Simulation summary

Task: estimate the DFT-r2SCAN result for La₂PdZn₃ [Pmm2].
Answer: elastic constant (C44) 16.3 GPa, elastic constant (C55) 15.0 GPa and elastic constant (C66) 14.8 GPa

Q: What does DFT-HSE06 give for Sc₂(CO₃)₃ (scandium carbonate) [I2₁3]?
A: The calculated band gap is 6.58 eV.

Q: What does DFT-r2SCAN give for YFeGa [C2/m]?
A: The magnon bandwidth is 448 meV.

Q: What does DFT-r2SCAN give for SrCoGe₂ [R3̄m]?
A: The interband ε2 (0.5 eV) is 19, the interband ε2 (0.75 eV) is 31, the interband ε2 (1 eV) is 27, the interband ε2 (1.25 eV) is 21, the interband ε2 (1.5 eV) is 16 and the interband ε2 (2 eV) is 8.9.

Task: estimate the DFT-HSE06 result for osarsite (OsAsS) [P2₁/c].
Answer: calculated least direct gap 2.16 eV, calculated band gap with spin-orbit coupling 1.74 eV and calculated least direct gap with spin-orbit coupling 2.01 eV
As measured, it has a band gap of 1.3 eV (powder, 300 K, optical).

Q: What does r2SCAN+rVV10 give for Cs2GdYTe4 [P-3m1]?
A: The distance to the next valence band of its spin is 0.00 eV.

Q: What does DFT-r2SCAN give for Au₂AgGa [P4/mmm]?
A: The field gradient Vzz (Ag) is -2.63 ×10²¹ V/m², the field gradient's asymmetry (Ag) is 0.00, the field gradient Vzz (Ga) is 1.50 ×10²¹ V/m², the field gradient's asymmetry (Ga) is 0.00, the quadrupole coupling size (Ga) is 6.22 MHz and the highest NQR line (Ga) is 3.11 MHz.

Task: estimate the DFT-r2SCAN result for BaLaAu [I4mm].
Answer: electrons per atom (filled shells, Ba 5p) 5.9, band centre from the Fermi level (filled shells, Ba 5p) -14.36 eV, electrons per atom (filled shells, La 5d) 2.4, band centre from the Fermi level (filled shells, La 5d) -1.63 eV, electrons per atom (filled shells, La 4f) 0.1 and band centre from the Fermi level (filled shells, La 4f) -2.08 eV